Computed values

CsTb₂Ag₃Se₅ (#63) by hybrid DFT (HSE06) (remark: 4f levels left out) -> calculated E_g 2.06 eV
BaSm2O4 (Pnma) by hybrid DFT (HSE06) (remark: 4f levels left out) -> calculated E_g 4.62 eV
LiAlSe₂ (#122) by hybrid DFT (HSE06) -> calculated E_g 3.97 eV; vs experimental value: LiAlSe2 (Pna21): band gap = 3.6 eV (powder, optical band gap)
GeSi₂Se₆ (#15) by G0W0 with spin-orbit coupling -> calculated E_g 2.49 eV
Ag₂MgSiTe₄ (#82) by hybrid DFT (HSE06) -> calculated E_g 1.75 eV
WAl15Bi8As8 (C2) by hybrid DFT (HSE06) -> calculated E_g 0.47 eV
Ti₄SiN₂ (#63) by r2SCANh -> calculated E_g 0.00 eV
AgSn₃Te₄ (#166) by r2SCAN+rVV10 -> calculated E_g 0.00 eV
ordered Mg₀.₈₇₅Cd₀.₀₆₂₅Zn₀.₀₆₂₅O (#123) by hybrid DFT (HSE06) -> calculated E_g 4.56 eV
Ca16HfZr15O48 (P-1) by r2SCAN0 -> calculated E_g 6.87 eV
AgCdAlTe₃ (#9) by HSE06+D3 -> calculated E_g 1.82 eV
Mg₃Nb₆O₁₁ (#164) by DD-RSH-CAM with spin-orbit coupling -> calculated E_g 1.49 eV
ZnSO4 (Pnma) by hybrid DFT (HSE06) -> calculated E_g 6.24 eV
Bi3WO7 (C2) by hybrid DFT (HSE06) -> calculated E_g 1.24 eV
SrRh₂B₂ (#70) by DFT (PBEsol) -> calculated E_g 0.00 eV
SrGa₁₂O₁₉ (#194) by hybrid DFT (HSE06) -> calculated E_g 3.99 eV
ordered Sn₀.₅Ge₀.₅Te (#6) by hybrid DFT (HSE06) -> calculated E_g 0.26 eV
SrSiF₆ (#148) by HSEsol -> calculated E_g 9.63 eV
Ba2ZnO3 (C2/c) by hybrid DFT (HSE06) -> calculated E_g 4.44 eV
AlB2-type ZrB₂ (#191) by DFT (PBEsol) -> calculated E_g 0.00 eV
Sr₁₆Nb₇SbO₂₄N₈ (#38) by G0W0 with spin-orbit coupling -> calculated E_g 1.83 eV
Ca₂GdO₃ (#71) by r2SCAN+rVV10 -> calculated E_g 0.00 eV
BeGeAs2 (I-42d) by evGW0 -> calculated E_g 1.60 eV
ZrIrSi (#62) by DFT (LDA) -> calculated E_g 0.00 eV; vs experimental value: band gap = 0 eV (a metal, no gap)